First-principles data

SnPbTe2 (space group P4/nmm), neutral Pb-on-Te antisite (next to 5 Pb and 1 Sn), 32-atom cell; GGA-PBEsol; avg. 1NN radial relaxation around the defect (+ outward, − inward): -0.031 Å; maximum atomic displacement in the host lattice: 0.092 Å
hexagonal nickel(II) sulfide(10-10) surface, 9.0 Å thick layer; LDA; density of states within about 0.2 eV of the Fermi energy: 0.701 states/eV per atom
Cd2PI(11-20) surface (space group P3m1), 10.9 Å thick layer; GGA-PBEsol; mean nearest-neighbour distance: 2.567 Å; geometric slab thickness excluding atomic radii: 9.267 Å; shortest interatomic distance: 2.421 Å
B2 NiMn(110) surface, 8.1 Å thick layer; GGA-PBEsol; density of states within about 0.2 eV of the Fermi energy: 0.675 states/eV per atom; spin polarization around the Fermi energy: -13.80 %; maximum local spin moment: 3.561 μ_B
ordered Ga0.5Al0.5P0.75As0.25 (space group Pmm2), neutral Al vacancy, supercell size: 32 atoms, reference: pure elements; MACE-MPA-0 (machine-learned potential); defect formation enthalpy ΔHf: 3.31 eV
Sn2PbGe5Te2Se6 (space group Cm); r2SCAN+rVV10 (remark: doubtful: it includes the strain energy of another functional's geometry); mixing energy relative to SnGe3TeSe3 and SnPb3TeSe3 in the Pm structure: 22.55 meV per atom
MnPd2Li (space group Fm-3m); GGA-PBEsol; density of states within about 0.4 eV of the Fermi energy: 0.329 states/eV per atom; spin polarization around the Fermi energy: -8.05 %; maximum local spin moment: 3.787 μ_B
NaMg4LaBi4 (space group P2/m); GGA-PBE; calculated largest energy gap near the Fermi level: 0.522 eV; calculated gap between the highest occupied and lowest unoccupied levels: 0.522 eV
moganite (silica), (001) surface plane, 10.3 Å thick layer; HSE06@PBE; valence band maximum below the vacuum level: 8.03 eV [experiment: SiO2 (amorphous): ionisation energy 9.4 eV]
TiTaSi4(100) surface (space group Pmma), 7.1 Å thick layer; PW91; work function Φ: 4.31 eV
Hf3ZrSe8 (space group P2/m); PET-OMAD-S+D3(BJ) (machine-learned potential); E_form: -1.31 eV/atom
Hf2Ti4C3N3 (space group P1), neutral Ti-on-Hf antisite (next to 4 C and 2 N), supercell size: 24 atoms, reference: pure elements; GGA-PBEsol; defect formation enthalpy ΔHf: -0.01 eV
NbWS4 (space group P-6m2), P-for-S substitution (next to 3 Nb), 1 in every 16 substituted; GFN1-xTB (tight binding); density of states within about 0.4 eV of the Fermi energy: 0.580 states/eV per atom
ordered W0.5Mo0.5S2 (space group P-3m1), neutral S-on-Mo antisite, supercell size: 48 atoms, reference: pure elements; MACE-MPA-0+D3(BJ) (machine-learned potential); defect formation enthalpy ΔHf: 5.34 eV
2H-tungsten disulfide, nanosheet, 3 ML; r2SCAN+rVV10; valence band maximum below the vacuum level: 5.42 eV [experiment: WS2 (R3m): ionisation energy 5.74 eV (film, 1 layer)]
CdH2 (space group Fm-3m), (111) surface, 14.6 Å film; PET-OMat-S (machine-learned potential) (remark: doubtful: the cells may differ in a second way, such as a distortion that only some of them made, so their differences needn't come from the stated change); surface energy per unit area: -0.03 J/m²
BaEu3O4 (space group Pm-3m); GGA-PBE (remark: doubtful); mixing energy relative to EuO and BaO in the Fm-3m structure: 78.44 meV per atom
PbSiCS (space group R3m), nanosheet, 2 ML; PBEsol+D3; cleavage energy: 0.29 J/m²
Ba4Cu2O3S3 (space group P1); GGA-PBE; unit cell dimension a: 4.011 Å; cell length b: 8.066 Å; c lattice constant: 8.951 Å
Fe2Ni(110) surface (space group I4/mmm), 8.8 Å thick layer; GGA-PBE; work function Φ: 4.40 eV
K2Zn6O7(110) surface (space group P42/mnm), 7.7 Å thick layer; r²SCAN; mean nearest-neighbour distance: 1.993 Å; geometric slab thickness excluding atomic radii: 6.356 Å; shortest interatomic distance: 1.831 Å
ordered SrAl0.75Ga0.25Ge (space group P-6m2); SevenNet-l3i5 (machine-learned potential); elastic stiffness constant C44: 20.21 GPa; frequency of the highest optical mode at Γ in the computed cell: 320.9 cm⁻¹; ν_VRH: 0.273; longitudinal sound speed in the polycrystalline material: 4.141 km s⁻¹; speed of sound (shear waves, polycrystal): 2.315 km s⁻¹; elastic-constant Debye temperature TD: 259.9 K
TiMoP2 (space group Imm2), (010) surface, 8.2 Å film; LDA; density of states within about 0.2 eV of the Fermi energy: 0.671 states/eV per atom
Ta2CS(11-20) surface (space group R-3m), 14.6 Å thick layer; GGA-PBEsol; mean nearest-neighbour distance: 2.252 Å; geometric slab thickness excluding atomic radii: 13.16 Å; shortest interatomic distance: 2.086 Å
Co2PdNi (space group Pmmm); GGA-PBEsol; mean atomic volume: 11.6 Å3/atom
ordered Sn0.5GeSi1.5N4 (space group Pm); PET-OMAD-S (machine-learned potential); longitudinal sound speed in the polycrystalline material: 7.413 km s⁻¹; speed of sound (shear waves, polycrystal): 4.060 km s⁻¹; elastic-constant Debye temperature TD: 589.2 K
Ni3Sn2Bi2 (space group C2/m); GGA-PBEsol; compression modulus: 100 GPa
ordered RuGe0.5Si0.5(001) surface (space group P21), 4.8 Å thick layer; PET-OMAD-S (machine-learned potential); surface energy per unit area: 2.28 J/m²
HfTaC2 (space group R-3m), (11-20) surface, 4.8 Å film; GGA-PBE; work function Φ: 3.54 eV
InAu7O4 (space group C2/m); GGA-PBE; unit cell dimension a: 7.105 Å; cell length b: 6.607 Å; c lattice constant: 9.966 Å
ordered Ta0.5Nb0.5As0.5P0.5(010) surface (space group Imm2), 6.8 Å thick layer; LDA; work function Φ: 4.93 eV
HfSi3O8 (space group C2), neutral Si vacancy (site 2 of 2), periodic cell with 24 atoms; GGA-PBEsol; avg. 1NN radial relaxation around the defect (+ outward, − inward): -0.072 Å; maximum atomic displacement in the host lattice: 1.355 Å